| Crystal | Symmetry | System | Functional | Remark | Result | expt. |
|---|---|---|---|---|---|---|
| Al3P3N8 | #174 | - | GGA-PBEsol | doubtful | orientationally averaged effective hole mass (harmonic average) 0.883 m₀ | - |
| CrPdOSe | Cm | - | DFT-LDA | - | shortest Se–neighbor distance in the first coordination shell 2.334 angstrom; maximum distance from Se to its first-shell neighbors 2.421 angstrom | - |
| Mg2STe | #160 | - | PBE+D3 | - | volume 27.4 Å^3/atom | - |
| B2 TiRh | #221 | - | GGA-PBEsol | - | electronic density of states near the Fermi level (within about 0.2 eV) 1.430 states/eV per atom; relative energy vs. the P-6m2 polymorph -267.0 meV atom⁻¹ | - |
| WReTe4 | #187 | at 1 GPa | rSCAN | - | magnetization M 0.16 μ_B/atom | - |
| MgSc2Ga2 | #127 | - | GGA-PBEsol | - | electronic density of states near the Fermi level (within about 0.2 eV) 0.714 states/eV per atom | - |
| ZrTiN2 | #166 | +2% biaxial strain in the (0001) plane | r²SCAN | - | electronic density of states near the Fermi level (within about 0.2 eV) 0.393 states/eV per atom | - |
| PbSnS2 | #123 | - | DFT-LDA | - | bulk modulus 65 GPa | - |
| Y4MnIn | #216 | - | GGA-PBE | - | maximum local spin moment 2.670 Bohr magnetons | - |
| 3C-SiC | - | +1.2% uniaxial strain along [001] | PBE0 | - | calculated bandgap energy 2.98 eV | unstrained SiC (3C, F-43m): band gap 2.2 eV (298 K) |
| MgSb2O6 | #65 | - | r²SCAN | - | ΔE relative to the P42/mnm configuration 75.59 meV atom⁻¹ | - |
| GeSiO4 | #65 | -1% biaxial strain in the (100) plane | GGA-PBEsol | - | lattice constant a 6.085 angstrom; lattice parameter b 6.068 angstrom; length of lattice vector c 2.757 angstrom; D_calc 5.373 g/cm3; average nearest-neighbor distance 1.802 angstrom; shortest Si–neighbor distance in the first coordination shell 1.783 angstrom | - |
| BaSrSb4O12 | #10 | +2.25% uniaxial strain along [100], other dimensions held | GGA-PBEsol | - | electron effective mass 0.40 m₀ | - |
| SrFeO2 | #123 | spins alternating (001) planes | DFT-LDA | - | volume 12.3 Å^3/atom | SrFeO2 (P4/mmm): volume 13.84 Å³/atom (diffraction) |
| BaCaHfZrO6 | #47 | at 3 GPa | GGA-PBEsol | - | lattice constant a 4.100 angstrom; lattice parameter b 5.804 angstrom; length of lattice vector c 5.809 angstrom; D_calc 6.524 g/cm3; average nearest-neighbor distance 2.214 angstrom; shortest Hf–neighbor distance in the first coordination shell 2.043 angstrom | - |
| ε-NbN | - | started as P63/mmc (form 1) | r²SCAN | - | electronic density of states near the Fermi level (within about 0.2 eV) 0.573 states/eV per atom | - |
| pre-perovskite PbTiO3 | I4/m | -1% uniaxial strain along [001] | PET-MAD-S 1.6 (machine-learned potential) | - | energy difference ΔE with respect to the unstrained lattice 0.689 meV atom⁻¹; axial stress under uniaxial loading (tensile positive) -1.531 GPa | - |
| GaAlO3 | #8 | +0.8% biaxial strain in the (001) plane | vdW-DF-C09 | - | electron effective mass 0.30 m₀ | - |
| IrNiSi2 | #6 | - | GGA-PBEsol | - | E_form -0.66 eV atom⁻¹ | - |
| BN | - | free-standing 2D crystal | r²SCAN | - | VBM depth below vacuum 6.03 eV | - |
| BaS | #194 | started as NiAs type | r²SCAN | - | volume 33.3 Å^3/atom | BaS (Fm-3m): volume 32.58 Å³/atom (diffraction) |
| In5P4As | R3m | - | GGA-PBEsol | - | lowest q = 0 optical phonon frequency ν_opt (minus sign if imaginary) 34.42 cm^-1 | - |
| Cs3K2Cl5 | P4/mmm | - | PET-MAD-S 1.6 (machine-learned potential) | - | bulk modulus 19 GPa | - |
| AlGa3As4 | #8 | Cm order with 46% unlike pairs | PET-OMAD-S (machine-learned potential) | - | energy measured from that of the Cm ordering with an unlike-pair fraction of 42% 0.314 meV atom⁻¹ | - |
| ZnSeO4 | P2/c | on the lattice of ZnWO4 | GGA-PBEsol | doubtful | electronic density of states near the Fermi level (within about 0.4 eV) 0.065 states/eV per atom | - |
| Au4PbGeP4 | #38 | - | GGA-PBE | - | E_form -0.10 eV atom⁻¹ | - |
| GaB5N3P3 | #38 | - | PBEsol+D3(BJ) | doubtful: it includes the strain energy of another functional's geometry | E_form -0.01 eV atom⁻¹ | - |
| Sn4S7Se | #6 | +3% uniaxial strain along [100] | PBE+D3(BJ) | - | volume 23.2 Å^3/atom | - |
| InBSb2 | R3m | - | PET-OMat-S (machine-learned potential) | - | volume 25.9 Å^3/atom | - |
| PtNiCo2 | #99 | on the lattice of PtNiSi2 | GGA-PBEsol | - | Drude plasma frequency for light polarized along c 6.451 eV; ρ × λ (directional average) 7.226 10⁻¹⁶ Ω m²; in-plane ρλ product 8.292 10⁻¹⁶ Ω m²; ρ × λ parallel to the c axis 5.747 10⁻¹⁶ Ω m² | - |
| GaAlBN3 | #164 | - | rVV10 | - | E_form -0.22 eV atom⁻¹ | - |
| CoAgZn2 | P4/mmm | +0.5% biaxial strain in the (001) plane | PET-MAD-S 1.6 (machine-learned potential) | - | volume 13.4 Å^3/atom | - |